Rb2SnBr3Cl3 (Fmm2) by DFT-PBE (remark: doubtful: the cell and its end members may not have kept one structure) => energy of mixing from Rb2SnCl6 and Rb2SnBr6 in the Fm-3m structure 3.754 meV/atom
(110)-oriented anatase-type ZrO₂ surface (I4₁/amd), 7.1 Å film by DFT-PBEsol => electron affinity 2.65 eV [measured: ZrO2 (phase not stated): electron affinity = 2.07 eV]
(112̄0)-oriented Pb₄S₂SeTe surface (R3m), 11.0 Å film by DFT-r2SCAN => computed smallest direct gap 1.112 eV
CrLi₂O₄ (Cmcm), vanadium-for-Cr substitution, 25% V by AM05 => net spin moment of the cell 0.993 μB, largest spin moment on one atom 0.201 μB
fcc Pt, substitutional Pd (Pd_Pt), 1 in 27 by DFT (LDA) => density of states within about 0.4 eV of the Fermi level 1.548 states/eV per atom
Cu₂SrO₃ (Pmmn), La-for-Sr substitution (La_Sr), 1 in 8 by DFT-r2SCAN => density of states within about 0.4 eV of the Fermi level 0.307 states/eV per atom
Hg1 Te8 Zn7 (Pm, No. 6), substitutional B impurity at the Zn site (site 7 of 7), 14.3% B doping by MS2 => computed gap between filled and empty levels 0.000 eV
Sn2GeSe6 (P-31m), sheet, 3 layers by HSE06@PBE => ionization potential 6.22 eV
AlW₃C₂ (P6₃/mmc) by PET-OMAD-S (machine-learned potential) => formation energy 0.05 eV/atom
(110)-oriented α-Al surface, 17.0 Å film by DFT-PBEsol => work function 4.07 eV [measured: work function = 4.28 eV (fcc, (110) face)]
(111)-oriented gamma′-Co₃Ti surface, 8.2 Å film by DFT-PBE (remark: doubtful) => work function 4.43 eV
Re₂Ta (I4/mmm), Mo-for-Re substitution (Mo_Re), 1 in 18 by DFT-PBEsol (remark: doubtful) => substitution energy -0.35 eV
(112̄0)-oriented Li₅NCl₂ surface (R3̄m), 3.6 Å film by DFT-PBEsol => surface energy 0.39 J/m2
MgZn2S3 (R3m) by DFT-PBEsol => lattice constant a 3.851 Å, lattice constant c 28.45 Å
Zr₃HfSi₄S₄ (I4mm) by r2SCAN+rVV10 => computed gap between filled and empty levels 0.000 eV
AlGa₂Zn₆BN₈ (P1) by PET-OMAD-S+D3(BJ) (machine-learned potential) => formation energy -0.28 eV/atom
Ga5AlPAs5 (Pm), Zn substituting for Ga (site 1 of 5), 1 in 10 by DFT-PBE (remark: doubtful) => substitution energy 0.71 eV
SrAg₄SbBi (R3m), Mg-for-Ag substitution (Mg_Ag) (next to 9 Ag, 1 Bi, 3 Sb and 1 Sr), 1 in 16 by PET-MAD-S 1.6 (machine-learned potential) => substitution energy -0.77 eV
Ge2SiN4 (Pm), neutral Ge vacancy (site 4 of 4), 28-atom cell, from the pure elements by PET-OMat-S (machine-learned potential) => formation energy 8.69 eV
MnCdV2O7 (C2) by MACE-MPA-0 (machine-learned potential) => transverse speed of sound in a polycrystal 2.612 km/s, elastic Debye temperature 361.4 K
AlScO₃ (R3c) by DFT (LDA) => computed band gap 4.60 eV
Te (C2) by MACE-MPA-0 (machine-learned potential) (remark: doubtful: it relaxed to a cell whose proportions differ from the given one's by over 8%) => volume 32.6 Å³/atom [measured: Te (P3121): volume = 33.99 Å³/atom (diffraction)]
NiSi, (001) film, about 8 Å thick, with Al for the outermost Si by DFT-PBE => work function 3.99 eV
Al₂Se₃ (R3) by DFT (LDA) => computed widest gap near the Fermi level 0.731 eV, computed gap between filled and empty levels 0.731 eV [measured: Al2Se3 (α): band gap = 3.1 eV]